1. In₂Mg (No. 141): PBE net spin moment 0.00 Bohr magnetons per atom
2. Ca₂HfO₆Ti (No. 146), treated as non-magnetic: r²SCAN atomic volume 12.2 Å3/atom
3. B₂BeOs₄ReW₂ (No. 127), wavelength: 633, thickness: 10: r²SCAN b* color value (+ yellow, − blue) 4, C* 4, solar absorption efficiency of a flat surface 41 %, visible light transmittance of a film 10 nm thick 19 %, width of the spectral range with hyperbolic behavior 0.00 eV, polarization-dependent reflectance difference (633 nm) 5 points
4. AlGeS₃ (No. 148): r²SCAN+rVV10 electron density-of-states effective mass 3.01 m₀, lightest principal electron mass 0.42 m₀, maximum directional electron effective mass 12.09 m₀, CB to CB+1 separation ΔE at the CBM k-point 0.35 eV, density of states effective mass of holes mdh 3.44 m₀, hole effective mass in the lightest direction 0.96 m₀
5. BiNi₃S₂Sn (No. 166): phonons alone in PBEsol, at 300 K electron mean free path at 300 K 11.1 nm
6. K₂Li₁₂S₇ (No. 174), gap: G0W0: the Bethe-Salpeter equation (on r²SCAN's bands) Eb^BSE (lowest singlet exciton) 0.579 eV, energy of the first non-dark singlet exciton relative to the lowest singlet 0.000 meV
7. C₂N₂O₅Ti₂ (No. 2): HSE06 calculated band gap Eg 3.20 eV
8. ThRhGa (P-62m): r²SCAN+rVV10 maximum plasma frequency over all directions 3.86 eV, largest minus smallest principal plasma frequency 0.90 eV
9. tristrontium aluminate (No. 139): r²SCAN with independent particles and HSE06's gap, at long wavelengths zero-frequency birefringence at the independent-particle level 0.024, independent-particle refractive index in the long-wavelength limit 1.80; vs expt.: Sr3Al2O6 (phase not stated): refractive index 1.728 (at 589 nm)
10. InTe (R-3m): HSE06 calculated min. direct gap 1.00 eV; vs expt.: InTe (tetragonal TlSe-type, I4/mcm): band gap 0.4 eV (77 K, scanning tunnelling spectroscopy)
11. LiO₂Sb (No. 15): r²SCAN static relative permittivity 24.8
12. AgBeF₄Li (No. 82): r²SCAN+rVV10 E_form -2.73 eV per atom
13. cadmium tetrahydroborate (No. 142): r²SCAN+rVV10 atomic volume 8.7 Å3/atom
14. AuNTh (No. 129): r²SCAN ωp,min over all directions 1.57 eV, maximum plasma frequency over all directions 5.13 eV, rms Fermi velocity 8.56 10⁵ m/s, ρλ figure of merit 24.7 10⁻¹⁶ Ω m², best-axis resistivity scaling figure of merit ρ0 × λ 17.8 10⁻¹⁶ Ω m², resistivity–mean free path product along the least favorable axis 108.0 10⁻¹⁶ Ω m²
15. epsilon-titanium(II) hydride: PBEsol, fully quasi-harmonic direction-averaged CLTE (PBEsol, full QHA, T = 300 K) 6.6 ppm/K; vs expt.: TiH2 (Fm-3m): linear thermal expansion coefficient 12.53 10⁻⁶/K (powder, 303 to 673 K, in-situ EXAFS)
16. copper cyanide (No. 160): r²SCAN+D4 E_form 0.37 eV per atom; vs expt.: CuCN (phase not stated): formation enthalpy 96.2 kJ/mol (298 K)
17. CuF₅KLi (No. 38): r²SCAN E_form -2.37 eV per atom
18. Li2ZnI4 (Pmn21): r²SCAN+rVV10 net spin moment 0.00 Bohr magnetons per atom
19. dirhodium trisulfide (No. 167), temperature: 300: r²SCAN Γ_4ph/Γ_total of heat-carrying phonons at 300 K (r2SCAN, BTE) 2 %, Λ at κ_cum/κL = 0.5 (r2SCAN phonon BTE, 300 K) 120.0 nm
20. CdLiPS₄ (No. 82): r²SCAN+rVV10 density 2.87 g/cm³, energy above the convex hull of competing phases 12 meV per atom, cohesive energy 3.43 eV per atom
21. wurtzite zinc monosulfide: r²SCAN+rVV10 atomic volume 19.4 Å3/atom; vs expt.: volume 19.81 Å³/atom (diffraction)
22. Cs₂F₆Pb (No. 164): HSE06 calculated min. direct gap 5.94 eV, density 5.20 g/cm³, energy above the convex hull of competing phases -57 meV per atom
23. orthorhombic caustic soda: BSE on r²SCAN O K-edge linear dichroism 3.749 Mb, Bethe-Salpeter exciton binding energy Eb of the first O 1s absorption peak 2.3 eV
24. Cl₄K₂Mg (No. 139): HSE06 calculated min. direct gap 6.57 eV
25. Cl₄InTl₃ (No. 166): r²SCAN electronic contribution to the dielectric constant from r2SCAN 5.47
26. LiMoO₃ (No. 62), wavelength: 633, thickness: 10: PBEsol minimum ħω_p over polarizations 4.64 eV, intermediate principal plasma energy normalized to the largest 0.93, transparency bandwidth above the lowest plasmon energy 1.18 eV, 633 nm reflectivity 20 %, LSPR quality factor −ε′/ε″ (λ = 633 nm) 0.03, CIELAB lightness 30
27. C₆Ca₂PdSi (No. 187): PBEsol atomic volume 13.4 Å3/atom
28. NiP₄Ru (No. 4): r²SCAN net spin moment 0.00 Bohr magnetons per atom
29. AuCsF₃ (No. 139): r²SCAN+rVV10 E_form -1.93 eV per atom
30. AgPb (P-6m2): r²SCAN E_form 0.16 eV per atom
31. Au₇CoCu₂O₂Pt (No. 160): r²SCAN+rVV10 maximum plasma frequency over all directions 7.18 eV, largest minus smallest principal plasma frequency 6.01 eV
32. RhAsS (P213): r²SCAN, of the electrons alone index of refraction 4.110, birefringence 0.000